Simulation summary

Compound; Space group; System; Method; Remark; Result; measured
zinc metal; -; (0001) thin film, around 7 angstroms thick, outermost zinc swapped out for silver; MS2; doubtful; work function 4.81 eV; -
Si2TaTi; Immm; -; PBE; -; "lattice constant a 3.576 Å; lattice constant b 4.556 Å; lattice constant c 7.526 Å; density 7.721 g/cm³; mean distance to the nearest neighbour 2.582 Å; shortest distance between two atoms 2.569 Å"; -
clinocervantite (antimony dioxide); -; (100) surface plane, 8.7 Å thick film; r2SCAN; -; "mean distance to the nearest neighbour 1.973 Å; distance between the film's outermost nuclei 8.087 Å; shortest distance between two atoms 1.960 Å"; -
NbP3Ta2 (10-10); P-62m; 4.9 Å thick film; r2SCAN; -; calculated band gap 0.00 eV; -
CoPd (11-20); R-3m; 6.6 Å thick film; PBEsol; -; "mean distance to the nearest neighbour 2.471 Å; distance between the film's outermost nuclei 5.349 Å; shortest distance between two atoms 2.326 Å"; -
rocksalt potassium fluoride (001); -; 15.9 Å thick film; SCAN; -; ionization potential 6.40 eV; KF (Fm-3m): ionisation energy = 10.44 eV (photoelectric threshold)
C6Ge3Si2Sn; Cm; -; r2SCAN; -; volume 12.0 Å³ per atom; -
ordered GaP0.5Sb0.5; Pmc21; -; PW91; -; volume 25.2 Å³ per atom; -
Ag3Co10Pd; Pm; -; PBE; -; volume 12.8 Å³ per atom; -
dibarium nitride (10-11); R-3m; 10.1 Å thick film; r2SCAN; -; "mean distance to the nearest neighbour 2.647 Å; distance between the film's outermost nuclei 8.249 Å; shortest distance between two atoms 2.585 Å"; -
calcium pernitride (100); I4/mmm; 3.5 Å thick film; r2SCAN; -; surface energy 0.70 J/m²; -
CGeMn2Y (100); Cmcm; 3.7 Å thick film; PBEsol; -; net moment 0.70 μB per atom; -
Al6N5P; P3m1; V_Al^0 center (site 1 of 6), calculated in a cell of 36 atoms; PBEsol; -; "mean outward shift of the defect site's first shell of neighbours 0.390 Å; largest shift of a host atom 0.550 Å"; -
α-quartz SiO2; P3221; (0001) surface, 9.1 Å film; rSCAN; -; ionization potential 8.76 eV; SiO2 (amorphous): ionisation energy = 9.4 eV
karrooite (magnesium dititanate); Cmcm; (001) surface plane, 5.1 Å thick film; PBE; -; surface energy 1.12 J/m²; -
tausonite (strontium titanium trioxide); -; -; PBE; -; volume 12.3 Å³ per atom; volume = 11.91 Å³/atom (diffraction)
ordered PtGe0.5Si0.5 (100); Pmma; 7.3 Å thick film; PBEsol; -; work function 4.94 eV; -
LiPd2Tl; I4/mmm; Cd_Tl center, 1 of 8 replaced; PBE; -; substitution energy -0.30 eV; -
ordered AlP0.25As0.5Sb0.25; P-42m; -; r2SCAN; -; "transverse speed of sound in a polycrystal 3.445 km/s; elastic Debye temperature 396.1 K"; -
CGeSi2 (11-20); P3m1; 7.1 Å thick film; optB86b-vdW; -; ionization potential 4.87 eV; -
InAlN2; -; (010) film, about 12 Å thick (on the ordered crystal's own axes), with Ga for the outermost In; PBEsol; -; "mean distance to the nearest neighbour 1.914 Å; height between the outermost atoms 9.014 Å; distance from a replaced site to the nearest atom of the rest of the film 1.835 Å"; -
3R-MoSSe; R3m; free-standing 2D crystal, 2-layer; optB86b-vdW; doubtful; mean electron mass 0.55 electron masses; -
rutile VO2; P42/mnm; (100) surface, 9.2 Å film; LDA; -; work function 6.22 eV; VO2 (P21/c): work function = 4.81 eV
rocksalt rubidium hydride; -; -; PBEsol; -; lattice constant a 5.907 Å; a = 6.05 Å (rock salt)
CoNiSi4 (100); Pmmn; 3.8 Å thick film; LDA; -; work function 4.84 eV; -
HfN8Si3Zr2; P1; -; TPSS; doubtful: it includes the strain energy of another functional's geometry; energy of formation -1.16 eV per atom; -
ordered CsIn0.5Al0.5Br2Cl; I4/mmm; -; PBE; -; energy of formation -1.49 eV per atom; -
dicopper tin trisulfide (010); Cc; 11.4 Å thick film; LDA; -; calculated band gap 0.20 eV; -
beta-InSe; P63/mmc; sheet, 2 layers; HSE06; -; electron affinity 4.32 eV; InSe (layered, R3m): electron affinity = 4.45 eV (few layers)
CuAu-ordered AlGaAs2; P-4m2; neutral Al vacancy, 32-atom cell; PBE; doubtful: the moment doesn't fit the electron count, so bands are partly filled on this k-mesh; "net spin moment of the cell 1.888 μB; largest spin moment on one atom 0.123 μB"; -
molybdic anhydride; Cmcm; -; PBEsol; -; bulk modulus 111 GPa; -
NZr2; P42/mnm; Nb_Zr center, 6.25% Nb substitution; AM05; -; density of states within about 0.4 eV of the Fermi level 0.488 states/eV per atom; -